First-principles data

Task: estimate the SCAN+rVV10 result for wurtzite gallium monophosphide (P63mc, no. 186) (at 4 GPa).
Answer: calculated bandgap energy 1.67 eV
Experiment gives GaP (P63mc) a band gap of 2.19 eV (nanostructure, film, 10 K, photoluminescence excitation).

Task: estimate the r2SCAN+D3(BJ) result for MgCd2ZnO4 (Pmm2).
Answer: electron effective mass 0.19 m_0

Task: estimate the rev-vdW-DF2 result for As1 Ge1 H1 Tl2 (P21/m, no. 11).
Answer: formation energy from the elements 0.11 eV per atom

Task: estimate the PET-OMat-S (machine-learned potential) result for Mn2N (dimanganese nitride) (P63/mmc, no. 194).
Answer: V/N 8.8 Å³ per atom

Q: What does TM give for ordered Cd0.5Hg0.5Se0.25Te0.75 (Ima2, no. 46)?
A: The calculated bandgap energy is 0.00 eV.

Task: estimate the LDA result for Mn1 S8 Ti1 (P422, no. 89) (remark: without LO-TO splitting).
Answer: highest Γ-point phonon frequency 385 cm-1

Task: estimate the PBEsol+DMFT result for Ta1 Ti2 W6 (C2/m, no. 12).
Answer: largest paramagnetic-state d-shell local moment at long times 0.128 Bohr magnetons, maximum short-time (τ = 0) d-shell moment 1.594 Bohr magnetons and quasiparticle mass enhancement 1.060

Q: What does PBE+U give for Eu3 Ir4 Zn7 (Immm, no. 71)?
A: The a is 4.320 angstrom, the lattice parameter b is 10.02 angstrom and the lattice parameter c is 13.18 angstrom.

Q: What does HISS give for C6H16O14 (P-1, no. 2) (-0.5% biaxial strain in the (001) plane)?
A: The calculated smallest valence-to-conduction band gap at the same k-point is 8.059 eV and the hole effective mass (harmonic mean over directions) is 1.651 m_0.

Q: What does PET-OMat-S (machine-learned potential) give for Cu2 I6 La1 Na1 (R-3, no. 148)?
A: The G_VRH is 5.01 GPa, the polycrystalline Young's modulus (Hill) is 13.55 GPa, the isotropic Poisson ratio (VRH) is 0.352, the polycrystalline P-wave velocity is 2.237 km/s, the shear sound speed (polycrystalline) is 1.068 km/s and the Debye temperature Θ_D from the average sound velocity is 104.8 K.

Q: What does PET-OMAD-S (machine-learned potential) give for As1 Au1 Sr1 (P-6m2, no. 187) (+1.2% biaxial strain in the (0001) plane)?
A: The strain energy E_s is 3.917 meV per atom and the mean biaxial stress (tension positive) is 2.123 GPa.

Q: What does MS1 give for Hf2 S10 Sn1 Ti2 (C2/m, no. 12) (remark: doubtful: it includes the strain energy of another functional's geometry)?
A: The formation energy from the elements is -1.25 eV per atom.

Q: What does PBEsol give for Co4 Cu1 In1 (F-43m, no. 216) (spins parallel)?
A: The a is 6.683 angstrom, the density is 9.214 g/cc and the mean nearest-neighbor separation is 2.492 angstrom.

Task: estimate the r2SCAN result for HfIr (P4/mmm).
Answer: elastic stiffness constant C13 187.7 GPa, elastic stiffness constant C33 348.4 GPa, elastic stiffness constant C44 73.05 GPa, isotropic Poisson ratio (VRH) 0.355, polycrystalline P-wave velocity 4.232 km/s and shear sound speed (polycrystalline) 2.007 km/s

Task: estimate the BEEF-vdW result for Mo1 Ru2 Ti3 (P-3m1, no. 164) (remark: doubtful: it includes the strain energy of another functional's geometry).
Answer: formation energy from the elements -0.50 eV per atom

Task: estimate the r2SCAN result for C4 Ta4 W1 (I4/m, no. 87).
Answer: V/N 11.9 Å³ per atom